- Al1 Ga4 P1 Sb4 in Cm: LDA hole mass (harmonic mean over directions) 0.071 m_e
- Y3Sc2InN6 in Pm, +5.4% shear strain between [100] and [010]: PBEsol hole mass (harmonic mean over directions) 0.438 m_e, energy relative to the unstrained cell 14.71 meV/atom, shear stress 6.678 GPa
- I2 S1 Sb2 Se1, two-dimensional crystal, in-plane ε$_{xx}$ = ε$_{yy}$ = -1.5%: PBE+D3 (remark: doubtful) hole mass (harmonic mean over directions) 2.018 m_e
- Ge2 Hf1 O8 Zr1 in I$\bar{4}$, (001) biaxial strain, ε = +1.5%: mBJ (remark: doubtful) hole mass (harmonic mean over directions) 1.455 m_e
- ramsdellite MnO2 in Pnma, -3% biaxial strain in the (001) plane: PBE hole mass (harmonic mean over directions) 1.762 m_e, largest spin moment on one atom 2.556 μB, energy relative to the unstrained cell 16.20 meV/atom, mean in-plane stress, positive in tension -7.908 GPa [measured: unstrained MnO2 (rutile, P42/mnm): ordered moment 2.34 μB (for Mn, neutron scattering)]
- TiSiO$_{4}$ (titanium orthosilicate) in Cmmm, (001) biaxial strain, ε = +0.5%: r2SCAN hole mass (harmonic mean over directions) 1.839 m_e, energy relative to the unstrained cell 0.662 meV/atom, mean in-plane stress, positive in tension 2.306 GPa
- Al1 In1 O3 in R32, ε$_{biax}$ = -3.6% in the (10$\bar{1}$0) plane, all other strains zero: PBE (remark: doubtful) hole mass (harmonic mean over directions) 1.498 m_e
- ordered Bi$_{2}$S$_{1.5}$Te$_{1.5}$, two-dimensional crystal, uniaxial ΔL/L$_{0}$ = +1% along the in-plane direction orthogonal to a shortest lattice vector: LDA hole mass (harmonic mean over directions) 0.691 m_e
- Br1 I1 In1 K1 in R3m, external pressure of 1.5 GPa: PBE hole mass (harmonic mean over directions) 0.982 m_e
- O8 Si3 Ti1 in P3m1: r2SCAN+rVV10 hole mass (harmonic mean over directions) 1.489 m_e
- ordered Hf$_{0.5}$Ti$_{0.5}$S$_{2}$ in Pc: PW91 hole mass (harmonic mean over directions) 0.405 m_e
- ordered Sn$_{0.5}$Si$_{0.5}$C in P3m1, uniaxial strain ε = -3% along [0001]: r2SCAN hole mass (harmonic mean over directions) 0.496 m_e
- Ba1 Ge1 O2, two-dimensional crystal, at the lattice parameters of PbGeO$_{2}$: WC hole mass (harmonic mean over directions) 1.817 m_e
- Al4 O8 Sn1 in C2/m, (001) biaxial strain, ε = +1.5%: PBEsol hole mass (harmonic mean over directions) 4.442 m_e, energy relative to the unstrained cell 5.212 meV/atom, mean in-plane stress, positive in tension 5.197 GPa
- YScInN3 in Cm, +1.5% shear strain between [001] and [010]: mBJ hole mass (harmonic mean over directions) 0.581 m_e
- Al1 Cu2 Ga1 O4 in P$\bar{3}$m1: r2SCAN (remark: doubtful) hole mass (harmonic mean over directions) 4.133 m_e